DFT results

Crystal  Space group  Case  Theory  Remark  Heat of formation [eV atom⁻¹]  measured
Sn4Cu  Ccce  -  AM05  doubtful: it includes the strain energy of another functional's geometry  0.0  -
Sb2S3  C2/m  -  PBE+D3(BJ)  -  -0.3  Sb2S3 (stibnite, Pnma): formation enthalpy -151.4 kJ/mol (298.15 K)
Zn4CdMgO6  Cm  -  r2SCAN meta-GGA  doubtful: it includes the strain energy of another functional's geometry  -1.8  -
Cs4TeSe5  Cm  -  GGA-PBE  -  -0.9  -
LiSbSn2O6  R3  -  rSCAN  doubtful: it includes the strain energy of another functional's geometry  -1.7  -
Nb2PdSe5S  -  2D sheet  GGA-PBEsol  -  -0.7  -
Al3BN4  P-43m  -  PET-OMAD-S (machine-learned potential)  -  -1.2  -
β-brass (ZnCu)  -  -  GGA-PBEsol  -  -0.1  formation enthalpy -23.9 kJ/mol
WRbKCl6  F-43m  -  DFT-LDA  -  -1.6  -
SnSi5GeC5  Pm  -  PET-MAD-S 1.6 (machine-learned potential)  -  0.2  -
WNbTaSe2S4  Cm  -  PBE+D3(BJ)  -  -1.0  -
Al2GaSb3  P3m1  -  GGA-PBE  -  -0.2  -
Al2GaN3  Cm  -  DFT-LDA  doubtful: it includes the strain energy of another functional's geometry  -1.4  -
TaV2AsS6  Cm  2D sheet, 1-layer slab  rev-vdW-DF2  doubtful: it includes the strain energy of another functional's geometry  -0.8  -
RuPd  C2/m  -  GGA-PBEsol  -  0.2  -
GaCa2Sb  Amm2  -  GGA-PBEsol  -  -0.7  -
AlGaInP3  Imm2  -  optB88-vdW  doubtful: it includes the strain energy of another functional's geometry  -0.4  -
Ga6P2As3Sb  Cm  -  PET-MAD-S 1.6 (machine-learned potential)  -  -0.4  -
β-GaSe  P63/mmc  -  r2SCAN+D3(BJ)  -  -0.7  GaSe (phase not stated): formation enthalpy -38 kcal/mol (298 K)
Cd3Na2SeS3  R3m  -  PET-OMAD-S (machine-learned potential)  -  -0.7  -
PtCoGeSi  P2_1  -  PET-OMat-S (machine-learned potential)  -  -0.3  -
SiGe3S8  C2  -  GGA-PBE  -  -0.3  -
tetragonal Pt2Si  -  -  GGA-PBEsol  doubtful: it includes the strain energy of another functional's geometry  -0.7  formation enthalpy -213 kJ/mol (298 K)
InAlO3  R3c  -  GGA-PBEsol  -  -2.3  -
anhydrite (CaSO4)  Cmcm  -  GGA-PBEsol  -  -2.3  formation enthalpy -342.4 kcal/mol (anhydrite, 298 K)
Sc3In4GaBAl3N12  P3  -  GGA-PBEsol  -  -0.8  -
InAl2B3Sb5As  P1  -  AM05  doubtful: it includes the strain energy of another functional's geometry  0.3  -
Ti3C2N  Immm  -  GGA-PBEsol  -  -1.3  -
Ta2ZnS4  P-3m1  sheet, 1 layer  r2SCAN+rVV10  -  -1.0  -
TiHf2CN2  I4/mmm  -  r2SCAN+SOC  -  -1.7  -
corundum-type In2O3  -  -  DFT-LDA  doubtful: it includes the strain energy of another functional's geometry  -1.9  formation enthalpy -925.92 kJ/mol (α, 298 K)
D03 CoFe3  Fm-3m  -  GGA-PBEsol  -  0.0  -